Simulation summary

crystal & space group & system & theory & remark & result & observed \\
\hline
NaIn$_{2}$GaBr$_{4}$ & #10 & - & LDA & - & m$_{h}$* (harmonic average over directions) 0.186 m₀ & - \\
Zr4C2SbTe & P-6m2 & - & PBEsol & - & formation energy per atom -1.0 eV/atom & - \\
8H-ZnS & #186 & at 3 GPa & HSE06 & - & theoretical E$_{g}$^dir 3.563 eV & ZnS (8H, P63mc) at ambient pressure: band gap 3.83 eV \\
Hf$_{4}$NiGa & #97 & - & PBEsol & doubtful & resistivity ρ at 300 K 121 μΩ cm & - \\
BeS & #164 & - & rev-vdW-DF2 & - & formation energy per atom -1.1 eV/atom & BeS (F-43m): formation enthalpy -234.3 kJ/mol, or -1.2142 eV/atom (298 K) \\
CsRbGeBr4 & I4mm & -1% biaxial strain in the (110) plane & GW (G0W0@r2SCAN) & - & theoretical VBM–CBM gap 2.2 eV & - \\
fluorite-type MgF$_{2}$ & - & - & PET-MAD-S 1.6+D3(BJ) (machine-learned potential) & - & volume per atom 10 Å³ per atom & MgF2 (P42/mnm): volume 10.88 Å³/atom (diffraction) \\
NbPt$_{3}$ & #221 & -0.5% biaxial strain in the (001) plane & BEEF-vdW & - & volume per atom 16 Å³ per atom & unstrained NbPt3 (P21/m): volume 15.35 Å³/atom (diffraction) \\
Li4NI & R-3m & on the lattice of Li4NBr & PBEsol & without LO-TO splitting & highest phonon wavenumber at q = 0 (without LO–TO splitting) 740 cm^-1 & - \\
RbSrCO3F & P-6m2 & -1% biaxial strain in the (10-10) plane & LDA & - & theoretical VBM–CBM gap 4.1 eV & - \\
MgYZn2Ga & I-4m2 & - & r2SCAN-L & - & volume per atom 19 Å³ per atom & - \\
La$_{2}$PdCuGe$_{2}$ & #187 & - & PBEsol & - & volume per atom 22 Å³ per atom & - \\
CsLiTe & P-6m2 & - & PBEsol & - & formation energy per atom -1.0 eV/atom & - \\
InGaN$_{2}$ & #115 & - & PET-OMat-S (machine-learned potential) & - & volume per atom 14 Å³ per atom & - \\
Sn$_{3}$S$_{2}$Te$_{4}$ & #156 & - & vdW-DF3-opt2 & - & formation energy per atom -0.2 eV/atom & - \\
SnI$_{2}$ & #156 & - & LDA & - & lowest optical phonon frequency at Γ (imaginary shown as negative) 19.35 cm^-1 & - \\
YAgO & #129 & - & PBEsol & - & DOS near E$_{F}$ (about ±0.2 eV) 0.136 states/eV per atom; Hill shear modulus 30.57 GPa; Young's modulus E in the Hill approximation 81.18 GPa; single-crystal elastic constant C11 133.2 GPa; single-crystal elastic constant C12 75.76 GPa; single-crystal elastic constant C13 45.53 GPa & - \\
SnPtS3Te & P3m1 & - & LDA & doubtful: it relaxed to a cell whose proportions differ from the given one's by over 8% & volume per atom 21 Å³ per atom & - \\
ZnHfN2 & P3m1 & at 15 GPa & B1WC & - & theoretical E$_{g}$^dir 4.154 eV & - \\
H3SBr & R3m & +3% uniaxial strain along [1-100] & DD-r2SCANH & - & theoretical VBM–CBM gap 6.8 eV & - \\
TiNb3 & Fm-3m & on the lattice of TiW3 & revTPSS & - & theoretical VBM–CBM gap 0.0 eV & - \\
ScMo$_{5}$ & #12 & - & HSE06 & without LO-TO splitting & highest phonon wavenumber at q = 0 (without LO–TO splitting) 300 cm^-1 & - \\
Sn2BiSbTe5 & R3m & - & r2SCAN+rVV10 & - & unit-cell edge length a 4.363 Å; c 55.01 Å; ρ 6.625 g/cm^3; average nearest-neighbor distance ⟨d$_{NN}$⟩ 3.032 Å & - \\
TaMoCN & #25 & - & PBEsol & - & bulk elastic modulus 364 GPa & - \\
TaVCu$_{6}$Zn$_{4}$ & #139 & - & HSE06 & - & bulk elastic modulus 130 GPa & - \\
Ti$_{3}$WPd$_{2}$ & #65 & at 1.5 GPa & PBEsol & - & theoretical VBM–CBM gap 0.0 eV & - \\
TaNb$_{2}$S$_{6}$H$_{3}$ & #8 & - & DSH & - & theoretical VBM–CBM gap 2.6 eV & - \\
Nb4Rh & I4/m & - & LDA & - & volume per atom 17 Å³ per atom & - \\
BSe & #166 & - & rev-vdW-DF2 & - & lowest optical phonon frequency at Γ (imaginary shown as negative) 126.3 cm^-1; directionally averaged lattice thermal conductivity κ$_{L}$ at 300 K 70.39 W/m·K; κ$_{ph}$(300 K) perpendicular to the c axis 103.7 W/m·K; lattice thermal conductivity in the c direction at 300 K 3.678 W/m·K; mean phonon thermal conductivity κ$_{ph}$ at 300 K, excluding phonon-isotope scattering 143.5 W/m·K & - \\
Tl$_{2}$LiYI$_{6}$ & #225 & - & LDA & - & lowest optical phonon frequency at Γ (imaginary shown as negative) -45.77 cm^-1; average high-frequency dielectric constant 5.585; directionally averaged long-wavelength refractive index 2.363; signed birefringence (n$_{ε}$ − n$_{ω}$) 0.000 & - \\
MgHg$_{2}$ZnS$_{4}$ & #121 & - & PET-OMAD-S (machine-learned potential) & - & single-crystal elastic constant C44 28.24 GPa; Hill-averaged Poisson ratio 0.359; polycrystalline longitudinal sound velocity 3.951 km/s; polycrystalline shear wave velocity 1.853 km/s; θ$_{D}$ from the mean sound velocity 218.7 K & - \\
Hf2TiRu3Fe3Sn3 & Imm2 & on the lattice of Hf2TiRu3Fe3Ge3 & optB86b-vdW & - & theoretical VBM–CBM gap 0.0 eV & - \\